DFT results

With r²SCAN, we obtain for sodium aluminum sulfate in C2/m a r2SCAN gap without the coupling of 6.60 eV.
With r²SCAN, we obtain for CuMg2V2O8 in P2_1/c a theoretical least direct gap slope with log volume of 2.83 eV, a log moment slope with log volume of 0.06 and a hydrostatic bulk modulus of 114 GPa.
Calculations on LaMg6Ag2 in P4/mmm with r²SCAN yield a volume of 23.4 Å³ per atom.
Calculations on CuAsS2 in Pnma with r2SCAN+rVV10 yield a bulk over shear modulus of 1.49, a longitudinal sound speed of 4.42 km/s, a transverse sound speed of 2.63 km/s, a mean sound speed of 2.91 km/s, a Debye temperature of 326 K and a minimum lattice thermal conductivity of 0.76 W/(m K).
Calculations on Sr2Ir4GeAs3 in P-4m2 with r²SCAN yield an electrons per atom (filled shells, Ir 5d) of 8.1, a band centre from the Fermi level (filled shells, Ir 5d) of -3.10 eV, an electrons per atom (filled shells, Ge 4s) of 1.5, a band centre from the Fermi level (filled shells, Ge 4s) of -9.28 eV, an electrons per atom (filled shells, Ge 4p) of 2.9 and a band centre from the Fermi level (filled shells, Ge 4p) of -3.88 eV.
With r²SCAN, we obtain for Sr8AgZn2 in C2/m a mean Bader basin volume (Sr) of 31.3 Å³, a mean Bader basin volume (Ag) of 67.5 Å³ and a mean Bader basin volume (Zn) of 62.8 Å³.
Calculations on Hf5Fe4Co in P4/mmm with r²SCAN yield a nearest neighbours (Hf–Fe) of 2.70 Å and a nearest neighbours (Hf–Co) of 2.74 Å.
With r²SCAN, we obtain for Ca2MgCu2 in C2/c an electrons per atom (filled shells, Cu 3d) of 9.9 and a band centre from the Fermi level (filled shells, Cu 3d) of -3.02 eV.
With r2SCAN+rVV10 shifted to the HSE06 gap, we obtain for C18H17FN2O in P-1 a refractive index at long wavelengths of 1.79, an electronic permittivity of 3.21, a refractive index at 589 nm of 1.86, a birefringence at long wavelengths of 0.294, a birefringence at 589 nm of 0.361 and a Abbe number of 15.
Calculations on Ti3MoC3 in Cmcm with r²SCAN yield a shear modulus of 158 GPa, a Young's modulus of 391 GPa, a Poisson ratio of 0.23, a density of 5.81 g/cm³, a hydrostatic bulk modulus of 246 GPa and a universal anisotropy index of 0.06.
With r²SCAN, we obtain for MgRh6Cu in C2/m a bulk modulus of 222 GPa.
Calculations on La21Mn8Sn7C12 in Fm-3m with r²SCAN yield a volume of 24.0 Å³ per atom. As measured, it has a volume of 24.45 Å³/atom (295 K, diffraction).
With r2SCAN+rVV10, we obtain for Na2LiPuBr6 in R3 an energy above hull of 32 meV/atom, a cohesive energy of 3.46 eV/atom, a density of 4.42 g/cm³ and a formation energy with spin-orbit coupling of -1.796 eV/atom.
Calculations on TiZn3 in Pmmn with r²SCAN yield a field gradient Vzz (Ti) of -1.59 ×10²¹ V/m², a field gradient's asymmetry (Ti) of 0.66, a quadrupole coupling size (Ti) of 9.49 MHz and a highest NQR line (Ti) of 1.94 MHz.
Calculations on NaTl2HoI6 in R3 with r2SCAN+rVV10 yield an electron density of states mass of 4.2 m_e, an effective density of conduction states at 300 K of 2.2e+20 per cm³, a distance to the next conduction band of 0.00 eV, a hole mass of 1.7 m_e, a hole density of states mass of 4.7 m_e and an effective density of valence states at 300 K of 2.5e+20 per cm³.
Calculations on K3BaI4 in P6_3/mmc with r2SCAN+rVV10 yield a net magnetic moment of 0.12 μB per atom.